Computed values

Compound, Symmetry, Case, Functional, Remark, Calculated band gap [eV], experiment
monoclinic ordered Cs0.25Rb0.25K0.5Cl, "P2/m, #10", -, DFT-HSE06, -, 6.20, -
Ag2Pd2SbAs, P4mm, -, HISS, -, 0.00, -
monoclinic Sn2Se3, "C2/c, #15", -, DFT-PBEsol, -, 0.00, -
monoclinic Y3Mg4Al2, "C2/m, #12", -, DFT-HSE06, -, 0.00, -
trigonal GeAs4S7, "P-3m1, #164", -, r2SCAN+rVV10, -, 0.66, -
Hf3PdCoNiAl3, P-6, -, BEEF-vdW, -, 0.00, -
tetragonal ordered Ir2Mg0.5Zn0.5Ti, "I4/mmm, #139", -, SCAN, -, 0.00, -
tetragonal ordered Sr0.5Ca0.5SnO3, "P4/mmm, #123", -, DFT-PBEsol, doubtful: two programs disagree under PBEsol, 1.48, -
InGaAl2N3P, Ima2, -, TPSSh, -, 0.52, -
triclinic C24H56BiI9N4, "P-1, #2", uniaxial strain ∥ [010]: +1.5%, DFT-PBEsol, -, 2.10, unstrained C24H56BiI9N4 (P-1): optical gap = 1.58 eV (absorption onset)
tetragonal Hf4MnRh3, "P4/mmm, #123", uniaxial strain ∥ [110]: +1.6%, DFT-r2SCAN, -, 0.00, -
cubic Y3SiC, "Pm-3m, #221", -, TM, -, 0.00, -